{"formula": "cubic NiAlSn", "sg": "F-43m", "xc": "DFT-PBEsol", "atomic volume [Å³ per atom]": 17}
{"formula": "Sr2Ca2MgCdP4", "sg": "Cm", "case": "+2% uniaxial strain along [100]", "xc": "DFT-PBEsol", "atomic volume [Å³ per atom]": 24}
{"formula": "orthorhombic KNp2Te6", "sg": "Immm", "case": "+1% biaxial strain in the (001) plane", "xc": "DFT (r2SCAN)", "atomic volume [Å³ per atom]": 36}
{"formula": "trigonal Ga2AlBP3Sb", "sg": "P3m1", "case": "+0.75% biaxial strain in the (0001) plane", "xc": "DFT (r2SCAN)", "atomic volume [Å³ per atom]": 20}
{"formula": "rhombohedral Al6GaP4As3", "sg": "R3m", "case": "-0.8% biaxial strain in the (0001) plane", "xc": "hybrid DFT (HSE06)", "atomic volume [Å³ per atom]": 21}
{"formula": "cubic Li6PO5I", "sg": "F-43m", "case": "+2% biaxial strain in the (001) plane", "xc": "DFT-PBEsol", "atomic volume [Å³ per atom]": 12}
{"formula": "V3W2", "sg": "R-3m", "xc": "BEEF-vdW", "atomic volume [Å³ per atom]": 15}
{"formula": "tetragonal Cs2HfBr5I", "sg": "I4mm", "case": "-1% biaxial strain in the (110) plane", "xc": "DFT-PBEsol", "atomic volume [Å³ per atom]": 36}
{"formula": "L12 Fe3Ga", "case": "-1% uniaxial strain along [110]", "observed": "unstrained Fe3Ga (Pm-3m): volume = 12.45 Å³/atom (diffraction)", "xc": "OFR2", "atomic volume [Å³ per atom]": 12}
{"formula": "tetragonal Cd5Li4", "sg": "I4/mmm", "xc": "DFT-PBEsol", "atomic volume [Å³ per atom]": 19}
{"formula": "tetragonal Hf3ZrO8", "sg": "P-42m", "xc": "SevenNet-0 (machine-learned potential)", "atomic volume [Å³ per atom]": 11}
{"formula": "VNb2MoSi4", "sg": "Pmmm", "case": "at 12 GPa", "xc": "DFT (r2SCAN)", "atomic volume [Å³ per atom]": 14}
{"formula": "Ti2PtAl3", "sg": "R-3m", "xc": "PBEsol+SOC", "atomic volume [Å³ per atom]": 15}
{"formula": "Ni2CoCuIn8", "sg": "P422", "xc": "DFT (r2SCAN)", "atomic volume [Å³ per atom]": 19}
{"formula": "monoclinic Cd2Ge3O8", "sg": "C2/m", "xc": "CHGNet 0.3.0 (machine-learned potential)", "atomic volume [Å³ per atom]": 12}
{"formula": "monoclinic LaYbH2O4", "sg": "Pm", "case": "-2.4% biaxial strain in the (100) plane", "xc": "PET-OMat-S (machine-learned potential)", "atomic volume [Å³ per atom]": 12}
{"formula": "tetragonal Ag5Cu3", "sg": "I4mm", "case": "-2% uniaxial strain along [100]", "xc": "EAM (force field)", "atomic volume [Å³ per atom]": 15}
{"formula": "trigonal Ca2YSe3", "sg": "P-3m1", "xc": "r²SCAN+D3(BJ)-ATM", "atomic volume [Å³ per atom]": 25}
{"formula": "tetragonal Ti2Zr2O", "sg": "P4/mmm", "xc": "DFT (r2SCAN)", "atomic volume [Å³ per atom]": 17}
{"formula": "Na2GaBO4", "sg": "I-4", "xc": "SevenNet-l3i5 (machine-learned potential)", "atomic volume [Å³ per atom]": 11}
{"formula": "α-Zn2V2O7", "observed": "Zn2V2O7 (C2/m): volume = 12.71 Å³/atom (diffraction)", "xc": "PBEsol0", "atomic volume [Å³ per atom]": 13}
{"formula": "hexagonal LaLi3Al2", "sg": "P6/mmm", "case": "+0.5% uniaxial strain along [11-20]", "xc": "MACE-MPA-0 (machine-learned potential)", "atomic volume [Å³ per atom]": 21}
{"formula": "wurtz-stannite MgCu2SiS4", "observed": "volume = 18.83 Å³/atom (293 K, diffraction)", "xc": "hybrid DFT (HSE06)", "atomic volume [Å³ per atom]": 19}
{"formula": "monoclinic K4Sn4As2SbP", "sg": "Cm", "xc": "DFT (r2SCAN)", "atomic volume [Å³ per atom]": 32}
{"formula": "Mg3V2Se8", "sg": "R-3m", "xc": "DFT-PBEsol", "atomic volume [Å³ per atom]": 25}
{"formula": "cubic CoAg7", "sg": "Fm-3m", "xc": "rVV10", "remark": "not the ground state", "atomic volume [Å³ per atom]": 17}
{"formula": "trigonal Ac2S2Te", "sg": "P-3m1", "xc": "DFT-PBEsol", "atomic volume [Å³ per atom]": 32}
{"formula": "hexagonal TiSe2", "sg": "P6_3/mmc", "observed": "TiSe2 (P-3m1): volume = 21.80 Å³/atom (diffraction)", "xc": "GFN1-xTB (tight binding)", "remark": "doubtful: it relaxed to a cell whose proportions differ from the given one's by over 8%", "atomic volume [Å³ per atom]": 19}
{"formula": "monoclinic TiPd2Ag4", "sg": "C2/m", "case": "at 5 GPa", "xc": "DFT-PBEsol", "atomic volume [Å³ per atom]": 15}
{"formula": "triclinic C12H4I4O2S4", "sg": "P-1", "case": "at 4.5 GPa", "observed": "C12H4I4O2S4 (P-1) at ambient pressure: volume = 17.76 Å³/atom (300 K, diffraction)", "xc": "rVV10", "atomic volume [Å³ per atom]": 14}
{"formula": "cubic Ba2MnMoO6", "sg": "Fm-3m", "case": "at 10 GPa", "observed": "Ba2MnMoO6 (Fm-3m) at ambient pressure: volume = 13.69 Å³/atom (diffraction)", "xc": "DFT-PBEsol", "remark": "doubtful", "atomic volume [Å³ per atom]": 12}
{"formula": "cubic SrMnZn3", "sg": "Pm-3m", "xc": "DFT-PBEsol", "remark": "not the ground state", "atomic volume [Å³ per atom]": 21}